Calculated properties

Crystal	Space group	Case	Functional	Remark	Result	experimental value
BaMgAuZn	R3m	neutral Au vacancy, 32-atom cell, from the pure elements	PET-OMat-S (machine-learned potential)	-	formation energy 1.66 eV	-
(11-20) AlGeO3 surface	P-31m	9.7 Å thick	DFT-r2SCAN	-	EA 4.93 eV	-
(11-20) Ti2Cr2C3N surface	R-3m	4.4 Å thick	DFT-r2SCAN	-	work function φ 4.18 eV	-
Cr3Rh4	C2/m	Mn replacing Cr (next to 5 Cr and 7 Rh), with 16.7% manganese	DFT-PBEsol	doubtful	density of states N(E) averaged over approximately EF ± 0.4 eV 1.182 states/eV per atom; electron spin polarization in an energy window around EF -2.45 %; net μ_spin per cell 0.854 μ_B; maximum spin magnetic moment on a single atom 2.152 μ_B	-
(11-20) In3GaPAs3 surface	P3m1	6.3 Å thick	DFT-HSE06	-	EA 4.05 eV	-
CoC4N2H4Cl2	Cmmm	two-dimensional (2D) nanosheet, 2 ML	rVV10	-	maximum spin magnetic moment on a single atom 0.877 μ_B	-
Y2LuScO6	P-6m2	neutral O vacancy defect (next to 3 Sc), 30-atom host supercell	DFT-HSE06	-	calculated maximum gap around the Fermi energy 2.332 eV; calculated energy of the lowest unoccupied state relative to the highest occupied state 1.716 eV	-
Pb2SeTe	Pmmn	-	DFT-r2SCAN	-	calculated maximum gap around the Fermi energy 0.381 eV; calculated energy of the lowest unoccupied state relative to the highest occupied state 0.381 eV	PbSe0.5Te0.5 (alloy, Fm-3m): band gap = 0.3 eV (300 K, optical gap)
YSI	Pmmn	-	HISS	-	calculated VBM–CBM gap 4.08 eV	-
TiNiCu2	-	(001) film, about 10 Å thick ({001} on the underlying tetragonal axes), with Al for the outermost Cu	optB86b-vdW	-	work function φ 3.42 eV	-
CaIrO3-type MgGeO3	-	Pb replacing Ge, 1/6 substitution	DFT-HSE06	-	calculated maximum gap around the Fermi energy 3.668 eV; calculated energy of the lowest unoccupied state relative to the highest occupied state 3.668 eV	undoped MgGeO3 (Pbca): optical gap = 5.68 eV (polycrystal, 295 K, diffuse reflectance)
Ba2Cu2CoO2S2	I4/mmm	neutral interstitial He atom, 36-atom supercell, elemental reference states	r²SCAN+rVV10	doubtful: it includes the strain energy of another functional's geometry	formation energy 1.32 eV	-
Sc6P2S3O	P-1	neutral Sc vacancy (next to 2 O, 1 P and 3 S), 36-atom cell, from the pure elements	PET-MAD-S 1.6 (machine-learned potential)	-	formation energy 1.25 eV	-
AuAg	P-3m1	neutral Au vacancy defect, 36-atom supercell, Au-rich conditions	DFT-r2SCAN	-	formation energy 0.52 eV	-
Zn2SnPbAs2Sb2	C2	-	vdW-DF2	-	V/N 33.3 Å³/atom	-
K2NaRhH6	P-3m1	neutral K vacancy, 30-atom cell	DFT-HSE06	-	calculated maximum gap around the Fermi energy 3.341 eV; calculated energy of the lowest unoccupied state relative to the highest occupied state 0.000 eV; net μ_spin per cell 1 μ_B; maximum spin magnetic moment on a single atom 0.169 μ_B	-
(100) Cu2InAlS4 surface	I-42m	10.8 Å thick	DFT-r2SCAN	-	average nearest-neighbor distance 2.289 Å; extent of the slab's atomic coordinates along the surface normal 10.46 Å; closest atom–atom distance 2.190 Å	-
Zn3STe2	C222	neutral Zn self-interstitial, 24-atom host supercell	DFT-HSE06	-	maximum host-atom displacement 1.744 Å	-
Y2Cu3Si	Fmmm	neutral Si vacancy defect, 36-atom supercell, elemental reference states	DFT-HSE06	doubtful: it includes the strain energy of another functional's geometry	formation energy 2.23 eV	-
MgRh2PdB	P4/mmm	neutral B vacancy defect, 30-atom supercell, elemental reference states	DFT-r2SCAN	-	formation energy 1.37 eV	-
ScCo2Sn	P4/mmm	-	r²SCAN+rVV10	-	magnetic moment 0.25 μB per atom	ScCo2Sn (Fm-3m): saturation moment per atom = 0.255 μB (at 4.2 or 5 K)
(001) Co4InS8 surface	F-43m	9.6 Å thick	DFT-r2SCAN	-	calculated VBM–CBM gap 0.00 eV	-
(100) NaLi2AgI4 surface	I-42m	16.5 Å thick	DFT (LDA)	-	ionization potential 5.87 eV	-
(001) Au3Sn2Ge2 surface	C2/m	12.5 Å thick	DFT-HSE06	-	work function φ 4.43 eV	-
GdCuO2	-	film with its surfaces parallel to the (11-20) planes, thickness t ≈ 7 Å (ordered-cell indices), La substitution at the outermost Gd sites	HISS	-	calculated VBM–CBM gap 3.50 eV	-
Rb3RhF6	P-1	Ti substituting for Rh, 1 in 4	N12	-	net μ_spin per cell 1.002 μ_B; maximum spin magnetic moment on a single atom 0.811 μ_B	-
(110) Nb8Au surface	I4/mmm	13.7 Å thick	DFT-PBEsol	-	E_surf 2.75 J m⁻²	-
Ca2CuN2	I4/mmm	neutral Ca vacancy, 25-atom cell	PBEsol+DMFT	-	highest long-lived on-site d-electron moment in the paramagnetic (PM) phase 0.024 μ_B; maximum short-time (τ = 0) d-shell moment 0.449 μ_B	-
W2B3	Imm2	-	N12	-	E_f -0.43 eV atom⁻¹	-
La2YNi2B2N3	I4/mmm	-	vdW-DF2	-	calculated VBM–CBM gap 0.00 eV	-
HfCoNiIn	F-43m	-	PET-OMat-S (machine-learned potential)	-	bulk modulus B 144 GPa	-
Hf2Rh2Au	P4/mbm	-	DFT-PBEsol	-	G_VRH 44.18 GPa; Young's modulus (Voigt–Reuss–Hill average) 122.6 GPa; elastic modulus C11 213.3 GPa; elastic modulus C12 174.6 GPa; elastic modulus C13 161.9 GPa; elastic modulus C33 209.4 GPa	-